With r2SCAN+D3(BJ)-ATM, we obtain for cadmium carbodiimide [R-3m] a calculated minimum direct energy gap of 2.817 eV.
Experiment gives Mg0.75Cd0.25Te (alloy, F-43m) a band gap of 2.8 eV (film). Calculations on ordered Mg0.75Cd0.25Te [P-43m] (-1.5% uniaxial strain along [111], other dimensions held) with DD-r2SCANH yield a calculated minimum direct energy gap of 3.181 eV.
Experimentally, InSb (F-43m) has a band gap of 0.16 eV. With HSE, we obtain for indium monoantimonide [P42/mnm] a calculated minimum direct energy gap of 0.416 eV.
Calculations on CaAu2GeS4 [I222] with HSE yield a calculated minimum direct energy gap of 2.698 eV, a reciprocal of the direction-averaged inverse hole effective mass of 0.606 mₑ, a VRH shear modulus G of 7.70 GPa, a Hill-averaged Young's modulus of 19.79 GPa, a ν_VRH of 0.286 and a speed of sound (longitudinal, polycrystalline) of 2.221 km s⁻¹.
With r2SCAN0, we obtain for platinum disulphide [Fd-3m] a calculated minimum direct energy gap of 2.940 eV.
Experiment gives unstrained Ba3Lu4O9 (R3) a band gap of 5.64 eV (powder, diffuse reflectance). Calculations on Ba3Lu4O9 [R3] (+2.25% shear strain between [1-100] and [0001]) with HSE yield a calculated minimum direct energy gap of 4.999 eV.
Calculations on CaInBr3 [Cmcm] with HSE yield a calculated minimum direct energy gap of 4.125 eV.
With HSE12s, we obtain for ordered Sn0.125Si0.875 [P-4m2] (-1% biaxial strain in the (001) plane) a calculated minimum direct energy gap of 0.869 eV.
Calculations on ordered Ge0.5Si0.5C [P-4m2] (at 8 GPa) with DD-r2SCANH yield a calculated minimum direct energy gap of 2.940 eV.
With vdW-DF-C09, we obtain for PdTiGe [F-43m] (+1.5% biaxial strain in the (110) plane, other dimensions held) a calculated minimum direct energy gap of 1.350 eV.
Experimentally, TeO2 (alpha-TeO2 (paratellurite), P41212) at ambient pressure has a smallest direct gap of 3.79 eV (powder, diffuse reflectance spectroscopy). With LDA, we obtain for TeO2 [C2] (at 6 GPa) a calculated minimum direct energy gap of 2.541 eV.
With PBE0, we obtain for Cd3MgSeTe3 [R3m] a calculated minimum direct energy gap of 2.316 eV.